Computed values

According to GGA-PBEsol, Tl3TaSe4 (I-43m) has a volume of 30 Å³/atom.
According to vdW-DF3-opt1, Cl6Pb2Sn (R-3m) has a volume of 29 Å³/atom.
According to MACE-MPA-0+D3(BJ) (machine-learned potential), GeO2 (I-4m2) has a volume of 17 Å³/atom. In the lab, GeO2 (P42/mnm) shows a volume of 9.20 Å³/atom (diffraction).
According to EAM (force field), AgCu3Pt (R3m) has a volume of 14 Å³/atom.
At the HSE level, SiN (Pnnm) shows a volume of 12 Å³/atom.
According to PET-MAD-S 1.6 (machine-learned potential), GaAl4PAs4 (Imm2) (at 1.5 GPa) has a volume of 22 Å³/atom.
According to LDA, PbP (R3m) has a volume of 27 Å³/atom.
At the GGA-PBEsol level, Mg3Y2La (P4/mmm) shows a volume of 28 Å³/atom.
At the HSE level, EuAg4Sb2 (R-3m) shows a volume of 23 Å³/atom. Measurements on it find a volume of 22.72 Å³/atom (295 K, diffraction).
At the GGA-PBEsol level, HKO (Cmc2_1) shows a volume of 13 Å³/atom. Experimentally, HKO (P21/c) has a volume of 14.04 Å³/atom (diffraction).
At the SOGGA level, RbVOBr4 (C2) shows a volume of 28 Å³/atom.
At the Stillinger-Weber (force field) level, Cd3HgZn2Se6 (P3m1) shows a volume of 26 Å³/atom.
According to r²SCAN, FeNiZn2 (P4/mmm) has a volume of 12 Å³/atom.
At the HSE level, Zn2Ge2P2SbAs (P1) shows a volume of 23 Å³/atom.
According to GGA-PBEsol, RuPt2CuAl2 (P-4m2) has a volume of 16 Å³/atom.
At the SCAN+rVV10 level, Si2Te (Cmcm) (at a pressure of 8 GPa) shows a volume of 22 Å³/atom.
At the LDA level, Al5AsSb4 (R3m) shows a volume of 27 Å³/atom.
According to HISS, C16 FeZr2 has a volume of 19 Å³/atom. As measured, it has a volume of 19.01 Å³/atom (diffraction).
According to GGA-PBEsol, BiO4P (Cmcm) has a volume of 13 Å³/atom. Experimentally, BiO4P (P21/m) has a volume of 13.44 Å³/atom (diffraction).
According to vdW-DF3-opt1, GaRu2Y2 (Immm) has a volume of 20 Å³/atom.
At the GGA-PBEsol level, L10 AuCu (P4/mmm) (under uniaxial strain of -0.8% in the [001] direction) shows a volume of 14 Å³/atom. Measurements on unstrained AuCu (P4/mmm) find a volume of 14.39 Å³/atom (diffraction).
At the HSE level, Cu2InSn4 (R-3m) shows a volume of 23 Å³/atom.
According to r2SCAN+SOC, CTiV (I-42d) has a volume of 12 Å³/atom.
According to GGA-PBEsol, MgZnSe2 (I-42d) has a volume of 24 Å³/atom.
According to r2SCAN+D4, BeCu2S4Si (I-42m) (+1% biaxial strain parallel to (100)) has a volume of 17 Å³/atom.
At the r²SCAN level, Cs2SnCl4I2 (I4/mmm) shows a volume of 37 Å³/atom.
At the LDA level, ordered Ga0.5Al0.5Te0.5S0.5 (P3m1) shows a volume of 25 Å³/atom.
According to LDA, SiZr3 (Pm-3n) has a volume of 19 Å³/atom.
According to GGA-PBEsol, MoN6Zr5 (P-6m2) has a volume of 11 Å³/atom.
At the PET-OMat-S (machine-learned potential) level, AlBaInPt (Cm) shows a volume of 27 Å³/atom.
At the r2SCAN+rVV10 level, ordered Hf0.6Ti0.4S0.2Se1.8 (P3m1) shows a volume of 24 Å³/atom.
According to PET-OMat-S (machine-learned potential), BaS3Ti (Cmmm) has a volume of 23 Å³/atom. Experiment gives BaS3Ti (P63/mmc) a volume of 22.92 Å³/atom (diffraction).